When MoVSe3S (space group P3m1) (cell parameters taken from WMoSe3S) is calculated with r2SCAN+rVV10, the highest spin magnetic moment among all atomic sites is 0.983 μB.
When In2AgLiTe4 (space group I-4) is calculated with PBEsol, the calculated lowest direct band-gap energy E_dir is 0.808 eV.
When NaSb (space group P4/mmm) (cell parameters taken from NaPb) is calculated with MACE-MPA-0 (machine-learned potential), the C44 is 7.25 GPa, the Poisson's ratio (Voigt–Reuss–Hill average) is 0.265, the speed of sound (longitudinal, polycrystalline) is 2.993 km/s, the transverse acoustic velocity vT in polycrystalline form is 1.691 km/s and the ΘD (elastic) is 181.9 K.
When ordered MoSe1.75Te0.25 (space group Cm) (uniaxial strain ε = +1% along [001]) is calculated with r2SCAN+D3(BJ), the atomic volume is 21.2 Å³/atom.
We ran PBE on Ni5Al3 (space group Cmmm) (-2% biaxial strain in the (001) plane) and found that its calculated E_gap is 0.00 eV.
We ran PBEsol on WHfO5 (space group Pmn21) (remark: doubtful: it includes the strain energy of another functional's geometry) and found that its ΔEf is -2.63 eV per atom.
We ran PBE+D3 on AlGaPSb (space group P3m1) and found that its frequency of the lowest Γ-point optical mode (negative values denote imaginary frequencies) is 60.03 cm⁻¹.
When Cu3Ni2 (space group R-3m) (uniaxial strain ε = +2% along [0001]) is calculated with PBEsol, the calculated E_gap is 0.00 eV.
We ran PBEsol on alpha-Cs3Sb2Cl9 (space group P321) (at a pressure of 4 GPa) and found that its atomic volume is 27.0 Å³/atom. Measurements on Cs3Sb2Cl9 (P321) at ambient pressure find a volume of 33.68 Å³/atom (diffraction).
We ran PBEsol on NbAlC2 (space group P-6m2) and found that its calculated E_gap is 0.00 eV.
We ran WC on hexagonal CdS (under biaxial strain of -2.4% in the (0001) plane) and found that its frequency of the lowest Γ-point optical mode (negative values denote imaginary frequencies) is 38.45 cm⁻¹.
When Al3Cu2Ru (space group Fmm2) is calculated with MACE-MPA-0 (machine-learned potential) (remark: without LO-TO splitting), the highest Γ-point phonon frequency is 385 cm⁻¹.
We ran PBE on AlAsO4 (space group P3121) (cell parameters taken from AlPO4) and found that its calculated lowest direct band-gap energy E_dir is 4.026 eV.
We ran r²SCAN on Pb6S5Se (space group P-3m1) and found that its compression modulus is 57 GPa.
When CrMnSi2 (space group P21) is calculated with SevenNet-l3i5 (machine-learned potential), the atomic volume is 11.8 Å³/atom.
We ran PBE on Ag3AsO4 (space group P-43n) (remark: doubtful) and found that its mean bond length between the As site and its 4 nearest neighbours is 1.727 Å.
When Ag2Li3Cl4Br (space group R3m) is calculated with MACE-MPA-0 (machine-learned potential), the C44 is 4.28 GPa.
When V4S3Se2Te3 (space group P3m1) is calculated with PET-OMat-S (machine-learned potential) (remark: doubtful: it includes the strain energy of another functional's geometry), the ΔEf is -0.56 eV per atom.
When WTaS2Se2 (space group P3m1) (at a pressure of 1.5 GPa) is calculated with PBE+D3(BJ), the density of states N(E) averaged over approximately EF ± 0.2 eV is 0.430 states/eV per atom.
We ran PBE on a sheet of MnCl3 (cell parameters taken from TiCl3) and found that its highest spin magnetic moment among all atomic sites is 3.707 μB.
We ran PBEsol on GeMgSeTe (space group P4/mmm) and found that its calculated E_gap is 0.00 eV.
We ran HSE06 on SnGe2O6 (space group P1) (ordering with P1 symmetry, 67% of pairs unlike) (remark: doubtful: it includes the strain energy of another functional's geometry) and found that its total energy minus that of the C2 configuration in which 67% of pairs are unlike is 0.015 meV per atom.
When BaCu2O2 (space group I41/amd) is calculated with PBEsol, the calculated E_gap is 1.27 eV.
We ran mBJ on Sc2YN3 (space group C2/c) and found that its direction-averaged hole mass mh (harmonic mean) is 0.403 m₀.